We ran PBE+D3(BJ) on cubic indium monophosphide(110) (No. 216) (6.3 Å film) and found that its electron affinity χ is 4.51 eV. When it is measured, the electron affinity is 4.4 eV ((110) face, derived from the photoelectric threshold).
We ran DFT (PBEsol) on neutral F at an interstitial site (F_i) in wurtzite carborundum (48-atom cell) and found that its max. displacement of host atoms is 0.098 Å.
When Ta-site Sn (Sn_Ta) in C15 V2Ta (1 in 8) is calculated with DFT (r2SCAN), the DOS within ~0.4 eV of EF is 1.101 states/eV per atom.
We ran DFT (PBEsol) on hexagonal gallium mononitride(11-20) (11.1 Å film) and found that its electron affinity χ is 4.13 eV. In experiments on GaN (P63mc), the electron affinity is 4.1 eV (n-type).
We ran DFT (LDA) on an ultrathin sheet of Sn2Ge2H and found that its DOS within ~0.2 eV of EF is 0.021 states/eV per atom.
We ran PW91 on the (111) surface of Cu2O (Pn-3m) (9.9 Å film) (remark: doubtful: it includes the strain energy of another functional's geometry) and found that its surface energy σ is 0.77 J m⁻².
When Hf5ZrAlGaN2 (Cm) is calculated with DFT (r2SCAN) (remark: doubtful: it includes the strain energy of another functional's geometry), the enthalpy of mixing ΔH_mix from the Cm end members Hf5ZrAl2N2 and Hf5ZrGa2N2 is 0.113 meV atom⁻¹.
When rutile-type silicon(IV) oxide(100) (4.2 Å film) is calculated with HSE06@PBE, the electron affinity χ is 3.76 eV. When SiO2 (amorphous) is measured, the electron affinity is 0.9 eV (300 K, approximate).
When rutile ruthenia(001) (7.7 Å film) is calculated with MACE-MPA-0 (machine-learned potential), the surface energy σ is 1.71 J m⁻².
When cubic AlCdAgSc(110) (No. 216) (4.7 Å film) is calculated with DFT (PBEsol), the surface energy σ is 1.12 J m⁻².
We ran DFT (PBEsol) on a neutral Cu vacancy in CuAl3 (C2/m) (48-atom cell) and found that its DOS within ~0.4 eV of EF is 0.346 states/eV per atom.
We ran DFT (PBE) on InGaAlAs3 (Imm2) and found that its wavenumber of the lowest-lying optical phonon at the Brillouin zone centre (negative if imaginary) is 57.73 cm⁻¹.